Calculated properties

Crystal  Symmetry  System  Theory  Cell volume per atom [Å^3/atom]  experiment
A15 Nb₃Ir  -  uniaxial strain ε = -1% along [111]  PBEsol  16.6  unstrained Nb3Ir (Pm-3n): volume = 16.89 Å³/atom (diffraction)
In1 Ti1  P4/mmm, No. 123  -  r²SCAN  19.2  -
V2OH2F2  C2/c  -  PBEsol  10.7  -
Au2CuAlTe4  Aem2  -  PET-OMat-S (machine-learned potential)  29.3  -
S2 W1  P6̄m2, No. 187  under 1.5 GPa  r²SCAN+rVV10  19.1  S2 W1 (R3m) at ambient pressure: volume = 17.74 Å³/atom (diffraction)
ordered In₀.₅Ga₀.₅Bi  I4̄2d, No. 122  (001) in-plane biaxial strain of +2.4%  r²SCAN  35.9  -
Bi1 Mn1 O1  R3̄m, No. 166  -  PBEsol  17.6  -
Li3PSe4  I-42m  -  r²SCAN  22.9  -